{"formula": "trigonal Y3PdZn2", "sg": "P-3m1, #164", "xc": "GGA-PBEsol", "volume per atom [Å3/atom]": 21}
{"formula": "triclinic LaSeO3F", "sg": "P-1, #2", "xc": "SevenNet-l3i5+D3(BJ) (machine-learned potential)", "volume per atom [Å3/atom]": 19}
{"formula": "monoclinic Mg2Cd2HgSeTe4", "sg": "Cm, #8", "case": "(010) biaxial strain, ε = -3%", "xc": "HSE06 hybrid DFT", "volume per atom [Å3/atom]": 32}
{"formula": "NiAs-type AuSn", "xc": "HSE12", "volume per atom [Å3/atom]": 23, "lab value": "volume 22.35 Å³/atom (diffraction)"}
{"formula": "PbTaO3", "sg": "Pm-3m", "xc": "HSE06 hybrid DFT", "volume per atom [Å3/atom]": 13}
{"formula": "tetragonal MgBeGe2As4", "sg": "I-4, #82", "xc": "HSE06 hybrid DFT", "volume per atom [Å3/atom]": 22}
{"formula": "orthorhombic RuB2 (ruthenium diboride)", "sg": "Pmmn, #59", "case": "(010) biaxial strain, ε = +1%", "xc": "GGA-PBEsol", "volume per atom [Å3/atom]": 9, "lab value": "unstrained RuB2 (Pmmn): volume 8.97 Å³/atom (diffraction)"}
{"formula": "hexagonal Rb3P (rubidium phosphide)", "sg": "P6_3/mmc, #194", "xc": "r2SCAN meta-GGA", "volume per atom [Å3/atom]": 41}
{"formula": "rhombohedral Al2TeSe", "sg": "R3m, #160", "xc": "r2SCAN+rVV10", "volume per atom [Å3/atom]": 28}
{"formula": "rhombohedral FeAuF6", "sg": "R-3, #148", "xc": "GGA-PBEsol", "volume per atom [Å3/atom]": 15}
{"formula": "monoclinic Y4S4TeSe", "sg": "C2/m, #12", "xc": "HSE06 hybrid DFT", "volume per atom [Å3/atom]": 29}
{"formula": "cubic MgZn3Se4", "sg": "P-43m, #215", "xc": "DFT-LDA", "volume per atom [Å3/atom]": 22}
{"formula": "tetragonal CdSn4SeTe4", "sg": "I4mm, #107", "xc": "HSE06 hybrid DFT", "volume per atom [Å3/atom]": 30}
{"formula": "β-mercury sulfide", "xc": "MACE-MPA-0 (machine-learned potential)", "volume per atom [Å3/atom]": 27, "lab value": "volume 25.05 Å³/atom (diffraction)"}
{"formula": "Ga2Al3P4As", "sg": "Imm2", "xc": "PET-OMAD-S (machine-learned potential)", "volume per atom [Å3/atom]": 21}
{"formula": "cubic Pd3PtSi8", "sg": "Pm-3m, #221", "xc": "SevenNet-0 (machine-learned potential)", "volume per atom [Å3/atom]": 17}
{"formula": "cubic KNaTa2O6", "sg": "Fm-3m, #225", "xc": "r2SCAN meta-GGA", "volume per atom [Å3/atom]": 13}
{"formula": "monoclinic NiPt2Au9", "sg": "C2/m, #12", "xc": "GGA-PBEsol", "volume per atom [Å3/atom]": 16}
{"formula": "monoclinic LuAlCl6", "sg": "C2, #5", "xc": "rVV10", "volume per atom [Å3/atom]": 25}
{"formula": "tetragonal HfZr3Ga4Sb4", "sg": "I4mm, #107", "xc": "HSE06 hybrid DFT", "volume per atom [Å3/atom]": 22}
{"formula": "trigonal MgLaAgP2", "sg": "P3m1, #156", "xc": "DFT-LDA", "volume per atom [Å3/atom]": 21}
{"formula": "tetragonal ZnGa2SiP4", "sg": "I-42m, #121", "xc": "r2SCAN+SOC", "volume per atom [Å3/atom]": 20}
{"formula": "rhombohedral Si2GeSn", "sg": "R3m, #160", "xc": "r2SCAN meta-GGA", "volume per atom [Å3/atom]": 24}
{"formula": "tetragonal Pd2InSn", "sg": "P4/mmm, #123", "xc": "WC", "volume per atom [Å3/atom]": 18}